Within DFT (PBEsol), Mn2AgAsTe4 (space group No. 121) (remark: not the ground state) is found to have an E_form of 0.1 eV atom⁻¹.
In4Ag3CuTe8 (space group No. 8) was studied in DFT (r2SCAN), where its density of states N(E) averaged over approximately EF ± 0.4 eV equals 0.076 states/eV per atom and its energy of mixing ΔE_mix (reference states: AgInTe2 and CuInTe2, both in space group Pmn21) equals 1.325 meV/atom.
Mn substituting for Co in CoCu7 (space group P4/mmm) (1 in 4) was studied in DFT (r2SCAN), where its density of states N(E) averaged over approximately EF ± 0.4 eV equals 0.373 states/eV per atom, its near-EF spin polarization equals -24.51 %, its total magnetic moment per cell equals 9.322 Bohr magnetons and its largest single-site spin moment (m_max) equals 3.928 Bohr magnetons.
Within PET-OMat-S (machine-learned potential), copper on the platinum site (13-fold site) in PdPt2Ge (space group No. 69) (sublattice concentration 1/16) is found to have a substitutional energy of 0.2 eV.
The (100) surface of CsAuS (space group Cmcm) (10.4 Å film) was studied in DFT-LDA, where its surface energy σ equals 0.2 J/m2.
Within hybrid DFT (HSE06), AuCoF6 (space group P-1) is found to have a largest single-site spin moment (m_max) of 3.173 Bohr magnetons.
A slab cut parallel to the (100) plane of AlPt2MgCa (thickness of about 10 Å, with substitution of the outermost Al by Zn) was studied in DFT (r2SCAN), where its vacuum work function equals 3.6 eV.
Within hybrid DFT (HSE06), LaAu4AgGa2 (space group R-3m) is found to have a density of states N(E) averaged over approximately EF ± 0.4 eV of 0.303 states/eV per atom.
Within rVV10, Cd3SnAt8 (space group Pm) is found to have a hole conductivity effective mass (directional harmonic mean) of 1.048 mₑ, a Hill shear modulus of 7.81 GPa, a VRH-averaged elastic modulus E of 20.68 GPa, a highest Gamma-point phonon wavenumber of the calculated cell of 130.8 cm⁻¹, an energy of mixing ΔE_mix (reference states: CdAt2 and SnAt2, both in space group R-3m) of 4.664 meV/atom and a Voigt-Reuss-Hill Poisson ratio ν_VRH of 0.324.
Within DFT (r2SCAN), a neutral missing selenium atom (site 2 of 3) in Pb7S4Se3 (space group No. 8) (42-site supercell, all Δμ = 0 relative to the elemental phases) is found to have a ΔEf of 2.5 eV.
vanadium disulfide (VS2) (space group No. 64) was studied in PBEsol+DMFT, where its maximum dynamically screened moment of a d shell in the paramagnetic state equals 0.455 Bohr magnetons, its largest instantaneous d-shell magnetic moment equals 1.807 Bohr magnetons and its quasiparticle mass enhancement 1/Z equals 1.439.
Within DFT (r2SCAN), sulfur on the nitrogen site (next to 1 Cr, 1 Ti and 4 W) in Cr2WTiN2 (space group No. 99) (sublattice concentration 1/8) is found to have an a-axis length of 2.982 angstrom, a unit-cell edge length c of 7.344 angstrom, an avg. dopant–NN distance (6 neighbors) of 2.301 angstrom and a ΔV_atom/V_atom of 4.679 %.
The (010) surface of KBr2 (space group No. 12) (7.4 Å thick film) was studied in vdW-DF-cx, where its ionization potential (IP) equals 5.7 eV.
A neutral Pt vacancy (next to 2 Al, 2 Mo, 2 Nb and 6 Pt) in NbMo2Pt4Al4 (space group Cm) (33-atom cell, from the pure elements) was studied in DFT (r2SCAN), where its ΔEf equals 2.2 eV.
A neutral missing copper atom in CuMnY2C (space group No. 123) (30-site supercell, all Δμ = 0 relative to the elemental phases) was studied in DFT (r2SCAN) (remark: not the ground state), where its ΔEf equals 1.0 eV.
The (110) surface of AlIrZrMg (space group No. 216) (4.5 Å thick film) was studied in HSEsol, where its ionization potential (IP) equals 4.0 eV.
Within hybrid DFT (HSE06), the (110) surface of SrScCuSeTe2 (space group Cmcm) (7.9 Å film) is found to have a computed bandgap energy of 1.9 eV.
Platinum on the nickel site in GaZnNi2Sc4 (space group No. 166) (sublattice concentration 1/8) was studied in r2SCAN+rVV10, where its density of states N(E) averaged over approximately EF ± 0.4 eV equals 0.622 states/eV per atom.
The (100) surface of SrBa3 (space group No. 12) (6.1 Å thick film) was studied in PET-MAD-S 1.6 (machine-learned potential), where its surface energy σ equals 0.3 J/m2.
Within PET-OMat-S (machine-learned potential), the (10-11) surface of Cr6ZrGe6 (space group No. 191) (11.5 Å thick film) is found to have a surface energy σ of 1.6 J/m2.
Al3ScBa6O12 (space group No. 38) was studied in hybrid DFT (HSE06), where its computed bandgap energy equals 2.9 eV.
Ni6Pd (space group No. 166) was studied in MACE-MPA-0 (machine-learned potential), where its Hill shear modulus equals 89.44 GPa, its VRH-averaged elastic modulus E equals 234.5 GPa, its elastic stiffness constant C11 equals 350.1 GPa, its elastic stiffness constant C12 equals 152.7 GPa, its elastic stiffness constant C13 equals 121.4 GPa and its elastic stiffness constant C33 equals 366.8 GPa.
Within DFT (PBEsol), the (010) surface of monoclinic europium diiodide (8.1 Å thick film) is found to have a total magnetic moment per atom of 2.3 μB per atom.
Measurements on PbHfO3 (perovskite, Pbam) find a band gap of 3.4 eV (optical measurement). Within hybrid DFT (HSE06), lead hafnate (PbHfO3) (space group No. 46) is found to have a computed bandgap energy of 3.2 eV.
Within DFT (PBEsol), Cd2BeSeTe2 (space group No. 44) is found to have a B0 of 50 GPa.
Within SG4, the (100) surface of Ag2RhZr (space group No. 139) (5.7 Å thick film) is found to have a computed bandgap energy of 0.0 eV.
A neutral Se-on-Te antisite (site 2 of 2) in Pt5S5Se3Te2 (space group P3m1) (45-atom cell) was studied in SCAN+rVV10, where its density of states N(E) averaged over approximately EF ± 0.4 eV equals 0.234 states/eV per atom.
Phosphorus on the sulfur site (site 1 of 2) in chromium disulfide (CrS2) (space group No. 160) (sublattice concentration 1/32) was studied in SevenNet-l3i5+D3(BJ) (machine-learned potential) (remark: doubtful: it relaxed to a cell whose proportions differ from the given one's by over 8%), where its substitutional energy equals 0.4 eV.
The (101) surface of Ni5Sc4Ca (space group No. 123) (12.4 Å thick film) was studied in MACE-MPA-0 (machine-learned potential), where its surface energy σ equals 1.4 J/m2.
Within DFT-LDA, the (010) surface of PtCs4O4 (space group No. 12) (9.9 Å thick film) is found to have a vacuum work function of 3.3 eV.
A slab cut parallel to the (001) plane of sodium antimony disulfide (NaSbS2) (approximately 11 Å thick) was studied in GW (G₀W₀@r2SCAN), where its computed bandgap energy equals 1.5 eV.
Sc4Sb2PS (space group No. 65) was studied in DFT (r2SCAN), where its volume equals 22 Å^3/atom.